Simulation summary

Within DFT-LDA, FePd$_5$ (#189) is found to have a density of states within about 0.2 eV of the Fermi level of 0.834 states/eV per atom, a spin polarisation near the Fermi level of -39.35 % and a largest spin moment on one atom of 3.171 μB.
Within DFT (r2SCAN), SrAg$_2$S$_2$ (#141) (+2% strain along the [110] axis, no transverse cell relaxation) is found to have a lowest optical phonon at the zone centre (negative if imaginary) of 15.24 cm⁻¹.
Ga2Al3P3As2 (R3m) was studied in r2SCAN+rVV10, where its theoretical band gap equals 1.50 eV.
Within DFT (PBEsol), Ir$_3$In$_2$Al (#123) (+1.2% equibiaxial strain in (001)) is found to have a lowest optical phonon at the zone centre (negative if imaginary) of 62.99 cm⁻¹.
VMoF$_6$ (#148) (+0.75% strain applied along the [11$\bar{2}$0] axis) was studied in MACE-MPA-0 (machine-learned potential), where its lowest optical phonon at the zone centre (negative if imaginary) equals 110.1 cm⁻¹.
Within PET-OMat-S (machine-learned potential), cesium hexafluorocobaltate(IV) (#225) is found to have a volume of 20.8 Å³ per atom. When Cs2CoF6 (Fm-3m) is measured, the volume is 19.68 Å³/atom (diffraction).
Within DFT (r2SCAN), In2GaAl3P6 (P31m) is found to have a lowest optical phonon at the zone centre (negative if imaginary) of 84.59 cm⁻¹, a mean electronic relative permittivity of 8.277, a long-wavelength refractive index (mean over directions) of 2.877 and a birefringence (extraordinary less ordinary index) of 0.063.
Sr$_2$PdAg (#123) was studied in DFT (r2SCAN), where its density of states within about 0.2 eV of the Fermi level equals 0.482 states/eV per atom, its mean Fermi velocity equals 5.885 10⁵ m/s, its Drude plasma energy (mean over directions) equals 4.769 eV, its Drude plasma energy (in the basal plane) equals 4.826 eV, its Drude plasma energy (along c) equals 4.652 eV and its resistivity times mean free path, ρλ (mean over directions) equals 16.68 10⁻¹⁶ Ω m².